Calculated properties

monoclinic GeSn3Si2N8 (Pm, #6) by DFT (PBEsol) (remark: doubtful) -> ΔE_f -0.2 eV atom⁻¹
Hf2Zr2Te4Se3S, 2D sheet by DFT (PBEsol) -> calculated band gap 0.0 eV
rhombohedral InAl4P3As2 (R3m, #160) by DFT (PBE) -> electron effective mass 0.35 mₑ
rhombohedral Sn4As3 (R-3m, #166), neutral V_Sn (6-fold site), 28-atom simulation cell, Sn-rich chemical potentials by DFT-LDA (remark: doubtful: it includes the strain energy of another functional's geometry) -> formation enthalpy 1.2 eV
Cu (Fm-3m) by r2SCAN+D3(BJ) -> DOS within ~0.2 eV of E_F 0.291 states/eV per atom, average Fermi velocity 11.39 10⁵ m/s
B2 ScCu (Pm-3m) by DFT-LDA -> DOS within ~0.4 eV of E_F 0.796 states/eV per atom
GeSb2Se2Te2, 2D sheet by LAK (remark: doubtful) -> ionization potential (IP) 6.1 eV
PdAu, (110) film, about 10 Å thick ({100} on the underlying cubic axes) by DFT (PBEsol) (remark: doubtful) -> DOS within ~0.2 eV of E_F 0.856 states/eV per atom
orthorhombic GaAlPAs (Pmm2, #25), neutral V_Ga, supercell size: 32 atoms by r2SCANh (remark: doubtful: the moment doesn't fit the electron count, so bands are partly filled on this k-mesh) -> calculated widest band gap in the vicinity of the Fermi level 1.480 eV, calculated gap between the highest occupied and lowest unoccupied levels 0.000 eV, total spin moment m_s of the cell 0.500 μB, maximum local spin moment 0.065 μB
trigonal ordered Mg0.5Zn0.5O (P3m1, #156), neutral Mg_Zn (site 1 of 3), supercell size: 36 atoms by vdW-DF -> calculated widest band gap in the vicinity of the Fermi level 2.132 eV, calculated gap between the highest occupied and lowest unoccupied levels 2.132 eV [measured: Mg0.5Zn0.5O (alloy, P63mc): band gap 4.5 eV (film)]
monoclinic GeSi2N4 (010) surface (P2_1/m, #11), 4.5 Å thick by revTPSS (remark: doubtful: it includes the strain energy of another functional's geometry) -> specific surface energy 2.6 J/m2
orthorhombic GaB2N3 (100) surface (Imm2, #44), 8.2 Å thick by HSE06@PBE -> EA 3.2 eV
K2NiF4-type Sr2VO4 (001) surface, 19.2 Å thick by revPBE -> specific surface energy 0.6 J/m2
triclinic Ga6PNAs3Sb (P1, #1), Ge_As (site 3 of 3), 1 in every 12 substituted by DFT (PBE) -> DOS within ~0.4 eV of E_F 0.106 states/eV per atom
monoclinic Sn3S5Se (Cm, #8), 2D sheet, 1L nanosheet by PBE+D3(BJ) -> mean distance to the closest neighbouring atom 2.596 Å, thickness excluding van der Waals radii 3.149 Å, length of lattice vector a 3.693 Å, lattice constant b 19.15 Å
trigonal Ag3LiCd2 (P-3m1, #164) by PBE+D3(BJ) (remark: doubtful: it includes the strain energy of another functional's geometry) -> E_mix (ref. AgCd and AgLi, both Pm-3m) -17.94 meV/atom